{"formula": "SnGe", "sg": "P63mc", "xc": "DFT-PBEsol", "atomic volume [Å³/atom]": 28.5}
{"formula": "SrAu2", "sg": "P6/mmm, hexagonal", "xc": "PW91", "atomic volume [Å³/atom]": 26.0, "lab value": "SrAu2 (Imma): volume 24.15 Å³/atom (diffraction)"}